According to MS1, LuCuS₂ (P4̄2₁m, #113) has a volume of 19.4 Å³ per atom. When LuCuS2 (Pnma) is measured, the volume is 20.06 Å³/atom (diffraction).
According to EAM (force field), Ti₂PtAl₃ (Cmmm, #65) (remark: doubtful: it relaxed to a cell whose proportions differ from the given one's by over 8%) has a volume of 16.5 Å³ per atom.
At the r²SCAN level, SrMgZnGa₂ (I4̄m2, #119) (pressure: 2 GPa) shows a volume of 21.1 Å³ per atom.
At the optPBE-vdW level, BaNi₂P₂ (I4/mmm, #139) (pressure: 1.5 GPa) shows a volume of 18.4 Å³ per atom.
According to HSE, L12 PtCu₃ (pressure: 3 GPa) has a volume of 12.6 Å³ per atom.
According to r2SCAN+rVV10, CoPt₃Al₄ (R3, #146) (pressure: 1.5 GPa) has a volume of 13.7 Å³ per atom.
At the PET-MAD-S 1.6+D3(BJ) (machine-learned potential) level, GaAl₂As₃ (I4̄m2, #119) shows a volume of 22.5 Å³ per atom.
According to r2SCAN+D3(BJ), W₂MoS₃Se₃ (Cm, #8) has a volume of 19.2 Å³ per atom.
According to r2SCAN+SOC, D019 YMg₃ has a volume of 25.1 Å³ per atom.
At the OFR2 level, Ta₆Zn₂AlIn₃ (I4mm, #107) shows a volume of 17.4 Å³ per atom.
According to HSE, Ba₂N₂Cl (C2/c, #15) has a volume of 23.7 Å³ per atom.
According to OFR2, HgCd3STe3 (R3m) has a volume of 31.9 Å³ per atom.